Crystal, Symmetry, Functional, DOS within ~0.2 eV of E_F [states/eV per atom], Average Fermi velocity [10⁵ m/s], Spin polarization near the Fermi level [%], Maximum atom-resolved spin moment [μ_B], expt.
MnAs, P63/mmc, r²SCAN, 0.385, 5.590, 5.71, 3.756, "ordered moment 3.3 μB (for Mn, 4 K, neutron diffraction)"